Simulation summary

Compound; Space group; Case; Method; Mean atomic volume [Å³/atom]; lab value
ZrCuSn2; P4/nmm; -; PBE; 20.4; -
anatase HfO2; -; -; r²SCAN; 13.8; HfO2 (P21/c): volume = 11.53 Å³/atom (diffraction)
ordered Ge0.25Si0.75C; No. 25; under 2 GPa pressure; r²SCAN+rVV10; 11.1; -
Al2O3; R3m; +0.75% biaxial strain in the (0001) plane; revTPSS; 9.3; unstrained Al2O3 (R-3c): volume = 8.50 Å³/atom (diffraction)